Computed values

Formula; Space group; Case; Method; Remark; Result; experimental value
(001) CoNb surface; Pnma; slab thickness = 7.5 Å; GAM; doubtful: it includes the strain energy of another functional's geometry; specific surface energy 2.72 J/m2; -
In2TlRbI4; P2/m; point defect In_Tl[0], 32-site supercell; PBEsol; -; "theoretical widest gap in the density of states around EF 1.533 eV; theoretical occupied-unoccupied gap 1.533 eV"; -
Ga2ZnHf; P4/mmm; -; PBEsol; -; average volume per atom 16.1 Å^3/atom; -
(010) AlIn4P2Sb3 surface; Cm; slab thickness = 8.7 Å; r²SCAN; -; specific surface energy 0.50 J/m2; -
(311) Pt3V surface; Pm-3m; slab thickness = 7.0 Å; HSE06; -; magnetization M 0.39 Bohr magnetons per atom; -
(001) Ti4MgO8 surface; F-43m; slab thickness = 8.4 Å; LDA; -; theoretical band gap 0.00 eV; -
PdAuCu4Al6; I4/mmm; -; vdW-DF3-opt2; -; theoretical band gap 0.00 eV; -
Sc6GeTe4S; C2/m; -; r²SCAN; -; "S-wave velocity of the polycrystalline material 2.788 km/s; ΘD (elastic) 321.3 K"; -
hexagonal-diamond Ge; -; -; MGGAC; -; optical transition energy (median) 4.190 eV; -
(110) In4ScY3 surface; P4/mmm; slab thickness = 12.9 Å; r2SCAN+rVV10; -; work function Φ 3.77 eV; -
triclinic NbS3; -; point defect W_Nb (site 2 of 2), 1 out of 8; HSE06+D3(BJ); -; substitutional energy 2.62 eV; -
Y6BiSe5; C2/m; (010) surface, 12.3 Å film; r²SCAN; -; work function Φ 2.68 eV; -
ZnMg2SSe2; Cmc2_1; point defect Cd_Zn, 1 out of 8; HSE06; -; "lattice parameter along the a axis 12.39 Å; lattice parameter b 7.106 Å; c-axis lattice parameter 6.618 Å; doped-site bond distance d_avg, averaged over the 4 nearest neighbours 2.581 Å; relative variation of the volume per atom 0.983 %"; -
MgZn3S4; Cm; (010) surface, 9.6 Å film; SG4; -; theoretical band gap 2.69 eV; Zn0.75Mg0.25S (alloy, P63mc): band gap 3.95 eV (film, 300 K, optical transmission)
Al3CuNi2; P2_1/m; point defect V_Cu[0], 24-site supercell; WC; -; DOS within ~0.4 eV of EF 0.317 states/eV per atom; -
ZnPdHf2Ge2; Pmc2_1; point defect Au_Zn, 1 out of 4; PBEsol; -; substitutional energy -0.34 eV; -